Calculated properties

Task: estimate the HISS result for the (100) surface of PbHg4Se5 (Imm2) (6.6 Å film).
Answer: electron affinity χ 4.06 eV

Task: estimate the HSE result for a neutral titanium-on-strontium antisite defect (Ti_{Sr}) in F5SrTi (C2/c, no. 15) (28-atom simulation cell, with respect to the elemental phases) (remark: doubtful: it includes the strain energy of another functional's geometry).
Answer: E_f 3.09 eV

Q: What does PET-MAD-S 1.6 (machine-learned potential) give for the (110) surface of AgMgSn (F-43m, no. 216) (thickness t = 13.7 Å)?
A: The surface energy σ is 0.89 J m-2.

Task: estimate the PET-MAD-S 1.6 (machine-learned potential) result for a neutral zirconium monovacancy (V_{Zr}) in Ir2LaZr2 (I4/mmm, no. 139) (25-atom simulation cell, with respect to the elemental phases).
Answer: E_f 2.37 eV

Task: estimate the HSE result for the (11-20) surface of CaO3Zr (R3c, no. 161) (thickness t = 8.4 Å) (remark: doubtful: it includes the strain energy of another functional's geometry).
Answer: surface energy σ 1.30 J m-2

Task: estimate the HSE result for the (100) surface of AgAs2LiRa (I-4m2, no. 119) (thickness t = 6.9 Å).
Answer: computed energy gap 0.00 eV

Task: estimate the HSE result for Nb substituting for Ti (site 5 of 5) in Ti5Ga11 (P4mm) (20% Nb).
Answer: electronic DOS in a window of about ±0.4 eV centered on the Fermi energy 0.274 states/eV per atom

Task: estimate the r²SCAN result for a cadmium dopant on a magnesium site (Cd_{Mg}) in Ir2MgSc3 (P4/mmm, no. 123) (site fraction 1/4).
Answer: electronic DOS in a window of about ±0.4 eV centered on the Fermi energy 0.473 states/eV per atom

Q: What does MACE-MPA-0 (machine-learned potential) give for Ga2In2S3Te (Fmm2, no. 42) (remark: doubtful: the cell and its end members may not have kept one structure)?
A: The enthalpy of mixing ΔH_mix from the I4/mcm end members InGaTe2 and InGaS2 is 15.27 meV/atom.

Task: estimate the HISS result for the (110) surface of S5Sc6 (C2/m, no. 12) (thickness t = 5.2 Å).
Answer: work function Φ 2.89 eV

Q: What does HISS give for the (11-20) surface of Mg4PtSi2 (R-3m, no. 166) (thickness t = 11.0 Å)?
A: The computed energy gap is 0.00 eV.

Q: What does r2SCANh give for TaRhCuGa (F-43m)?
A: The computed max. energy gap near E_F is 0.465 eV and the computed ε(lowest unoccupied) − ε(highest occupied) is 0.465 eV.

Q: What does GGA-PBEsol give for the (010) surface of MoNiRu (P2_1/m, no. 11) (thickness t = 4.2 Å)?
A: The surface energy σ is 2.67 J m-2.

Task: estimate the r²SCAN result for O3PrV (Pm-3m, no. 221).
Answer: electronic DOS in a window of about ±0.4 eV centered on the Fermi energy 0.885 states/eV per atom, spin polarization ratio near the Fermi energy 99.60 % and largest local spin magnetic moment μ_spin 2.094 μB
Experiment gives O3PrV (P21/c) an ordered moment of 1.62 μB (single crystal, for Pr, 10 K, single-crystal neutron diffraction).

Q: What does HSE give for the (100) surface of Zr4IrGa (I422) (9.9 Å film)?
A: The electronic DOS in a window of about ±0.2 eV centered on the Fermi energy is 0.754 states/eV per atom.

Q: What does HSE give for a neutral Hg interstitial in BaHgSnS4 (Ama2) (28-atom cell) (remark: doubtful: the cells may differ in a second way, such as a distortion that only some of them made, so their differences needn't come from the stated change)?
A: The computed max. energy gap near E_F is 2.376 eV and the computed ε(lowest unoccupied) − ε(highest occupied) is 2.376 eV.
In experiments on undoped BaHgSnS4 (Ama2), the band gap is 2.77 eV (powder).

Q: What does PET-OMat-S (machine-learned potential) give for a neutral Se vacancy (next to 4 In and 2 Sn) in InSn3Se4 (P4/mmm) (32-atom cell, from the pure elements)?
A: The E_f is 1.24 eV.

Task: estimate the HSE result for the (100) surface of Cu2S4SiSr (I-42m, no. 121) (thickness t = 6.1 Å).
Answer: valence band maximum below the vacuum level 5.71 eV

Q: What does GGA-PBEsol give for the (11-20) surface of N4Nb3V (P3m1, no. 156) (thickness t = 4.7 Å)?
A: The electronic DOS in a window of about ±0.2 eV centered on the Fermi energy is 0.384 states/eV per atom.

Q: What does PET-MAD-S 1.6 (machine-learned potential) give for AlGe13C2 (P1) (far pair)?
A: The pair binding energy (negative = bound) is 0.104 eV.

Task: estimate the HSE result for the (11-20) surface of BeS2Se2Zn3 (R3m, no. 160) (thickness t = 5.7 Å).
Answer: mean nearest-neighbor separation 2.241 Å, separation of the film's two opposite outermost atomic planes 4.376 Å and minimum interatomic distance 2.005 Å

Q: What does GGA-PBEsol give for Co3Pt2Ni3 (P-4m2)?
A: The electronic DOS in a window of about ±0.4 eV centered on the Fermi energy is 1.233 states/eV per atom, the spin polarization ratio near the Fermi energy is -54.64 % and the largest local spin magnetic moment μ_spin is 1.810 μB.

Task: estimate the LDA result for BCoRh2Sc (P4/mmm, no. 123).
Answer: electronic DOS in a window of about ±0.4 eV centered on the Fermi energy 0.711 states/eV per atom, spin polarization ratio near the Fermi energy -34.99 % and largest local spin magnetic moment μ_spin 0.697 μB

Task: estimate the LAK result for SSeTeY2 (Imm2, no. 44) (remark: doubtful: it includes the strain energy of another functional's geometry).
Answer: enthalpy of mixing ΔH_mix from the Immm end members Y2Se2Te and Y2S2Te 13.30 meV/atom

Task: estimate the GGA-PBEsol result for a neutral oxygen monovacancy (V_{O}) (site 3 of 4) in MgNb2O8Zr (P2, no. 3) (periodic cell with 48 atoms).
Answer: largest local spin magnetic moment μ_spin 0.312 μB

Task: estimate the LDA result for a neutral interstitial hydrogen atom (H_{i}) in ordered Cd0.8Hg0.2Te (Cm, no. 8) (30-atom simulation cell, with respect to the elemental phases) (remark: doubtful: it includes the strain energy of another functional's geometry).
Answer: E_f 0.91 eV

Q: What does BEEF-vdW give for Co6NiPd (P3m1, no. 156) (remark: doubtful: it includes the strain energy of another functional's geometry)?
A: The heat of formation is 0.07 eV/atom.

Task: estimate the vdW-DF-C09 result for an arsenic dopant on a selenium site (As_{Se}) (site 1 of 3) in Hg2S5Se3Zn6 (R3m, no. 160) (site fraction 1/9) (remark: doubtful: it includes the strain energy of another functional's geometry).
Answer: ΔE_sub 1.98 eV

Task: estimate the HSE result for a neutral phosphorus-on-vanadium antisite defect (P_{V}) (14-fold site) in B2PV5 (I4/mcm, no. 140) (32-atom simulation cell, with respect to the elemental phases) (remark: doubtful: it includes the strain energy of another functional's geometry).
Answer: E_f 3.52 eV

Task: estimate the HSE result for AsGaInP (P1, no. 1).
Answer: cell volume per atom 25.5 Å³/atom

Task: estimate the HSE result for an arsenic dopant on a vanadium site (As_{V}) (12-fold site) in B2V3 (P4/mbm, no. 127) (site fraction 1/18).
Answer: ΔE_sub 1.85 eV

Task: estimate the SevenNet-l3i5 (machine-learned potential) result for Cl6CsV (F-43m, no. 216).
Answer: heat of formation -1.33 eV/atom